{"compound": "half-Heusler BiPtSc", "method": "DFT-HSE06", "calculated band gap [eV]": 0.0}
{"compound": "PaYNa₂Te₄", "space_group": "P2/m", "method": "DFT-HSE06", "calculated band gap [eV]": 0.0}
{"compound": "manganese(II) carbodiimide (MnCN₂)", "space_group": "R3̄m", "method": "DFT-HSE06", "calculated band gap [eV]": 3.3, "experimental value": "band gap = 3.4 eV (powder, 295 K, N K-edge X-ray emission and absorption)"}
{"compound": "Cs2NaMo3F12", "space_group": "R-3m", "method": "DFT-HSE06", "calculated band gap [eV]": 3.5}
{"compound": "CsSbPoO₆", "space_group": "Imma", "method": "DFT-HSE06", "calculated band gap [eV]": 1.2}
{"compound": "Zr4Ga3Al", "space_group": "Pmm2", "method": "DFT-r2SCAN", "calculated band gap [eV]": 0.0}
{"compound": "Cu₄SiP₁₀", "space_group": "R3m", "method": "DFT-r2SCAN", "calculated band gap [eV]": 0.0}
{"compound": "SnAg₂Se₃", "space_group": "Cmc2₁", "method": "DFT-HSE06", "calculated band gap [eV]": 0.7, "experimental value": "SnAg2Se3 (phase not stated): band gap = 0.81 eV (293 K, photoelectric gap, photoconductivity)"}
{"compound": "Sr₆P₂NS", "space_group": "P2₁/c", "method": "DFT-HSE06", "calculated band gap [eV]": 0.0}
{"compound": "C₂₀H₈CoN₆S₈", "space_group": "P1̄", "method": "DFT-HSE06", "calculated band gap [eV]": 1.2}
{"compound": "La4SiTe3", "space_group": "P2/c", "method": "r2SCAN+rVV10", "calculated band gap [eV]": 0.0}
{"compound": "Ca3Mn2Si4O14", "space_group": "C2/c", "method": "DFT-HSE06", "calculated band gap [eV]": 3.8}